Computed values

Formula; Space group; Case; Method; Remark; Result; experiment
NbFe6Ge6; P6/mmm, #191; collinear AFM, moments changing sign from one (0001) plane to the next; DFT (PBE); -; "density of states N(E) averaged over approximately EF ± 0.4 eV 0.747 states/eV per atom; maximum local spin moment 2.055 Bohr magnetons; E − EFM (reference started ferromagnetic) -43.94 meV per Fe atom"; NbFe6Ge6 (P6/mmm): ordered moment = 2.05 μB (for Fe, 2 K, powder neutron diffraction)
YBiTe2; P3m1; +5.4% shear strain between [1-100] and [0001]; DFT-LDA; doubtful; density of states N(E) averaged over approximately EF ± 0.4 eV 0.511 states/eV per atom; -
ZrAl5C6; C2/m; -; LAK; -; density of states N(E) averaged over approximately EF ± 0.4 eV 0.496 states/eV per atom; -
CuIn2Al3O8; Cm; -; r2SCAN meta-GGA; doubtful; density of states N(E) averaged over approximately EF ± 0.4 eV 0.095 states/eV per atom; -
ZrTiV4Si12; P2, #3; [100], [010] shear strain component = +1.5%; DFT (PBEsol); -; "density of states N(E) averaged over approximately EF ± 0.4 eV 0.365 states/eV per atom; elastic strain energy 1.099 meV per atom; shear stress 1.782 GPa"; -
W3MoSe2Te6; Pm; +1% biaxial strain in the (001) plane; PBE+D3(BJ); -; "density of states N(E) averaged over approximately EF ± 0.4 eV 0.304 states/eV per atom; elastic strain energy 2.217 meV per atom; mean in-plane stress (negative in compression) 1.519 GPa"; -
HfVSe4; Pc; +1.5% biaxial strain in the (001) plane; r2SCAN meta-GGA; -; "density of states N(E) averaged over approximately EF ± 0.4 eV 0.387 states/eV per atom; spin polarisation of the electronic states near the Fermi level 69.65 %; maximum local spin moment 1.729 Bohr magnetons"; -
TaMo3S6Se2; Pm, #6; ε_biax = +1% in the (001) plane; optB88-vdW; doubtful; density of states N(E) averaged over approximately EF ± 0.4 eV 0.246 states/eV per atom; -
Re2WMoO12; P4mm, #99; ε_biax = +0.8% in the (001) plane; DFT (PBEsol); -; "density of states N(E) averaged over approximately EF ± 0.4 eV 0.160 states/eV per atom; mean in-plane stress (negative in compression) 4.236 GPa"; -
CoNiO2; P2/m, #10; ε_biax = +0.8% in the (100) plane; DFT (PBE); doubtful; density of states N(E) averaged over approximately EF ± 0.4 eV 0.842 states/eV per atom; -
WV2ReS8; P-6m2; -; PBE+D3(BJ); doubtful; "density of states N(E) averaged over approximately EF ± 0.4 eV 0.496 states/eV per atom; maximum local spin moment 0.497 Bohr magnetons"; -
NbWMo2S8; Pmm2; at 1.5 GPa; GFN1-xTB (tight binding); -; density of states N(E) averaged over approximately EF ± 0.4 eV 0.316 states/eV per atom; -
Mo3P; I-42m, #121; uniaxial strain ε = -1.5% along [001]; r2SCAN+D3(BJ)-ATM; -; density of states N(E) averaged over approximately EF ± 0.4 eV 0.646 states/eV per atom; -
HfTaVC3; C2/c, #15; -; DFT (PBE); -; density of states N(E) averaged over approximately EF ± 0.4 eV 0.421 states/eV per atom; -
Ni2CuAl; P3m1; -; DFT (PBEsol); -; density of states N(E) averaged over approximately EF ± 0.4 eV 0.596 states/eV per atom; -
Hf2Ta3V2C7; R3m, #160; ε_biax = +2.4% in the (0001) plane; DFT (PBE); -; density of states N(E) averaged over approximately EF ± 0.4 eV 0.339 states/eV per atom; -